crystal & symmetry & system & theory & calculated band gap [eV] & measured \\
\hline
WS$_{2}$ & - & 2D sheet, +1.6% biaxial strain in its plane & WC & 1.62 & - \\
tetragonal PbTiO$_{3}$ & P4mm & +1.5% uniaxial strain along [110], other dimensions held & revPBE & 2.10 & - \\
Ba$_{2}$H$_{3}$NO$_{6}$ & P$\bar{6}$2m & +1% uniaxial strain along [0001] & PBEsol & 2.57 & - \\
In$_{2}$O$_{3}$ & C2/m & - & HSE06@PBE & 2.19 & In2O3 (Ia-3): band gap = 2.62 eV (single crystal, indirect forbidden transition, optical absorption) \\
ZrMoSiGe & Pmmm & at 3 GPa & rev-vdW-DF2 & 0.00 & - \\
rocksalt KBr & - & at 4 GPa & r2SCAN & 5.60 & KBr (Fm-3m) at ambient pressure: band gap = 7.5 eV \\
rock-salt LiCl & Fm-3m & at 12 GPa & HSE06 & 8.71 & LiCl (Fm-3m) at ambient pressure: band gap = 9.4 eV \\
WMoN$_{2}$ & Pmm2 & -2% biaxial strain in the (100) plane & PBE & 0.00 & - \\
In$_{2}$Ga$_{2}$AlN$_{5}$ & Imm2 & - & PBEsol & 0.54 & - \\
MgZnO$_{2}$ & R$\bar{3}$m & -1% biaxial strain in the (0001) plane & revPBE+D3(BJ) & 2.73 & Mg0.5Zn0.5O (alloy): band gap = 4.5 eV (film) \\
SrPbAsI & Pmm2 & at 1.5 GPa & HSE06 & 0.65 & - \\
Pt3SSe5 & P3m1 & +3% biaxial strain in the (0001) plane & rev-vdW-DF2 & 0.00 & - \\